Crystal & Symmetry & observed & Theory & Theoretical band gap [eV] \\
\hline
Li₁₁Si₆As₅Te₂₂ & C2 & - & r2SCAN+rVV10 & 0.80 \\
MoRuB₃ & P6₃mc & - & r2SCAN & 0.00 \\
thallium manganese trifluoride & Pm3̄m & - & HSE06 & 4.36 \\
HfPtSi & F4̄3m & - & GW (G₀W₀@r2SCAN) & 1.58 \\
Ge₃Si₂O(PO₄)₆ & P3̄1c & - & HSE06 & 6.61 \\
Mo₄ReP₅ & P6̄m2 & - & r2SCAN & 0.00 \\
RbPbSb & Imm2 & - & HSE06 & 0.67 \\
double perovskite barium yttrium niobate & - & band gap 3.8 eV (powder, diffuse reflectance) & HSE06 & 4.50 \\
TlHCl₂ & I4/mcm & - & DD-RSH-CAM with spin-orbit coupling & 4.25 \\
Rb₂LiAlF₆ & R3̄m & - & HSE06 & 9.70 \\
TaOI2 & C2/m & - & r2SCAN+D4 & 1.13 \\
Sr2Ca & Pnma & - & HSE06 & 0.00 \\
Ac2O3 & P-3m1 & - & DD-r2SCANH with spin-orbit coupling & 5.76 \\
Cs₂SiP₂ & Ibam & - & HSE06 & 2.04 \\
CuBSeS & Cc & - & HSE06 & 2.37 \\
K₂TlF₃ & I4/mmm & - & HSE06 & 4.01 \\
caesium hydride & Pm3̄m & CsH (Fm-3m): band gap 4.4 eV (at zero pressure) & HSE06 & 3.65 \\
KTaSe2 & P-6m2 & - & HSE06 & 1.08 \\
TlOBr & C2/m & - & HSE06 & 1.36 \\
K2Na3TlO4 & Pmc21 & - & r2SCAN & 1.82 \\
Hg₂SiF₆ & R3m & - & G0W0 with spin-orbit coupling & 4.30 \\
TiSi17N24 & Pm & - & HSE06 & 4.02 \\
K₂Au₃Ge₅ & Ibam & - & PBE & 0.00 \\
Na₂HfSe₃ & Fddd & - & HSE06 & 2.39 \\